TaNbPd3 (Cmcm); HSE12s; computed electronic band gap: 0.00 eV
CaSnC4N4S4 (C2); DFT-HSE06; computed electronic band gap: 3.59 eV
Re2CoZn (P4mm, no. 99); HSEsol; computed electronic band gap: 0.00 eV
InAl3P3As (Amm2); DD-RSH-CAM; computed electronic band gap: 1.62 eV
α-Al4SiC4, uniaxial strain ∥ [11-20]: +2.25%, transverse dimensions constant; DFT-HSE06; computed electronic band gap: 1.77 eV; vs expt.: unstrained Al4SiC4 (hexagonal wurtzite-type Al4SiC4, P63mc): band gap 2.5 eV (phase modulated spectroscopic ellipsometry)
Ti2W2CN (I-4m2, no. 119); DFT-PBEsol; computed electronic band gap: 0.00 eV
SrAl2O4 (Ama2, no. 40); DD-r2SCANH; computed electronic band gap: 7.56 eV; vs expt.: SrAl2O4 (P21): optical gap 6.5 eV (onset of fundamental absorption in VUV spectra)
Y2Se2Te (Immm, no. 71); DFT-HSE06; computed electronic band gap: 2.24 eV
Pb3S2Te (P-3m1, no. 164); AM05; computed electronic band gap: 0.44 eV
Sr3Ga2SnSi (Imm2, no. 44), strained +2.25% in shear between [001] and [100]; r2SCAN+rVV10+SOC; computed electronic band gap: 0.00 eV
LiAgTa2O6 (R3); r2SCAN+D3(BJ)-ATM; computed electronic band gap: 2.77 eV
Ca2Pd3Si (R-3m, no. 166), -1% isotropic strain within the (11-20) plane; DFT-HSE06; computed electronic band gap: 0.00 eV
Be2Zn2STe3 (Pmm2, no. 25); GLLB-SC; computed electronic band gap: 2.59 eV
LaRhGe3 (Fmm2); DFT-HSE06; computed electronic band gap: 0.00 eV; vs expt.: LaRhGe3 (I4mm): band gap 0 eV (a metal, no gap)
TlSe-type TlInTe2, at p = 3 GPa; DFT-HSE06; computed electronic band gap: 0.57 eV; vs expt.: TlInTe2 (I4/mcm) at ambient pressure: band gap 0.86 eV (indirect)
HgCdTe2 (Pmc2_1, no. 26); DFT-HSE06; computed electronic band gap: 0.72 eV
NiWSe4 (P2/c, no. 13); HISS; computed electronic band gap: 0.00 eV
InAl2AsSb2 (Cm, no. 8); DFT-HSE06; computed electronic band gap: 0.42 eV
GaPTe3Se (P1, no. 1); DFT-HSE06; computed electronic band gap: 1.15 eV
IrCu3Ag2 (P-3m1, no. 164); DFT-HSE06; computed electronic band gap: 0.00 eV
MgTiN2 (Pmmn, no. 59); WC; computed electronic band gap: 0.73 eV
TaNb3Mo4 (Pmmm, no. 47), +0.8% [010] uniaxial strain; HISS; computed electronic band gap: 0.00 eV
Rh5Al3 (Cmmm, no. 65); DFT-PBEsol; computed electronic band gap: 0.00 eV
BaZrV2O8 (P-3m1, no. 164); DFT-HSE06; computed electronic band gap: 4.62 eV
CsGeP (P3m1, no. 156); DFT (LDA); computed electronic band gap: 0.43 eV
Sc3HfSn2N2 (P3m1); DFT-HSE06; computed electronic band gap: 0.00 eV
SiBr2Cl (C2/m); DD-r2SCANH; computed electronic band gap: 7.33 eV
YAlPAs (Cc, no. 9); DFT-HSE06; computed electronic band gap: 0.34 eV
Cu2Bi2O2SSe (P4mm, no. 99); LDA+U; computed electronic band gap: 0.62 eV; vs expt.: BiCuOS0.5Se0.5 (alloy, P4/nmm): band gap 0.89 eV (infrared diffuse reflectance)
TlPF6 (R-3m, no. 166); WC; computed electronic band gap: 6.12 eV
NaAu2Cl3 (I4/mmm); HSEsol; computed electronic band gap: 1.83 eV
Pt2AuCu (P4/mmm, no. 123), fixed Ni2AuCu cell; DFT-HSE06; computed electronic band gap: 0.00 eV